First-principles data

Crystal, Symmetry, System, Theory, Remark, Result, experiment
MgAl2O4, Cmcm, +0.75% uniaxial strain along [100], DFT (r2SCAN), without LO-TO splitting, highest optical phonon frequency at Γ 807 cm^-1, "unstrained MgAl2O4 (cubic spinel, Fd-3m): highest zone-centre phonon = 768 cm⁻¹ (single crystal, confocal Raman)"
YBiCu2O4 (yttrium bismuth copper oxide), "P-3m1, no. 164", superlattice period 1 + 1, hybrid DFT (HSE06), -, volume per atom 16.2 Å^3/atom, -
Br2H4O2Zn, "C2/m, no. 12", -, hybrid DFT (HSE06), -, computed electronic band gap 4.60 eV, -
CsLiCl2, P4/nmm, -, rSCAN, -, "computed direct gap Eg,dir 5.958 eV", -
Ta-Mo compound Ta2Mo, "Cmcm, no. 63", -, DFT (r2SCAN), -, density of states within about 0.2 eV of the Fermi energy 0.774 states/eV per atom, -
Ba3Al2MoO9 (barium aluminum molybdenum oxide), "P-3m1, no. 164", -, B3LYP+SOC, without LO-TO splitting, highest optical phonon frequency at Γ 741 cm^-1, -
Pt-Cu-Zn compound Pt2CuZn, "Pmmm, no. 47", -, hybrid DFT (HSE06), -, K0 191 GPa, -
columbium (Nb), "Fddd, no. 70", under biaxial strain of +0.75% in the (010) plane, hybrid DFT (HSE06), without LO-TO splitting, highest optical phonon frequency at Γ 218 cm^-1, -
CaRuNiO6 (calcium ruthenium nickel oxide), "P312, no. 149", -, PBEsol+SOC, -, magnetic moment per atom 0.22 μB/atom, -
Br2CoF2K2, "C2/m, no. 12", under biaxial strain of +2% in the (001) plane, CHGNet 0.3.0 (machine-learned potential), -, wavenumber of the lowest-lying optical phonon at the Brillouin zone centre (negative if imaginary) 45.57 cm^-1, -
MgZnO2, P3m1, +1% biaxial strain in the (0001) plane, hybrid DFT (HSE06), -, "computed direct gap Eg,dir 3.351 eV", "MgZnO2 (alloy, P63mc): band gap = 4.5 eV (film)"
Pt-Ag-Ti-Cu compound Pt4AgTiCu4, "Pmmm, no. 47", "-4.5% (100) biaxial strain, out-of-plane dimension fixed", DFT (r2SCAN), -, wavenumber of the lowest-lying optical phonon at the Brillouin zone centre (negative if imaginary) 51.51 cm^-1, -
Sc-Rh-Cu-Mg compound ScRhCuMg, "F-43m, no. 216", -, PET-OMAD-S (machine-learned potential), -, polycrystalline shear modulus in the Voigt-Reuss-Hill approximation 36.87 GPa; Hill Young's modulus EH 99.27 GPa; C11 132.6 GPa; C12 95.11 GPa; C44 57.82 GPa; Poisson's ratio (Voigt–Reuss–Hill average) 0.346, -
Cd5HgS4Se2, "C2, no. 5", -, r2SCAN+D3(BJ), -, K0 22 GPa, -
RbKLi2Te2 (rubidium potassium lithium telluride), "P4mm, no. 99", -, GAM, -, average electron effective mass 0.23 m_0, -
zinc-blende ZnS, "F-43m, no. 216", under biaxial strain of -0.8% in the (110) plane, hybrid DFT (HSE06), -, "computed direct gap Eg,dir 3.332 eV; total energy per atom referenced to zero strain 1.423 meV atom⁻¹; avg. in-plane stress (+ = tension) -1.168 GPa", "unstrained ZnS (zinc blende, F-43m): band gap = 3.7 eV"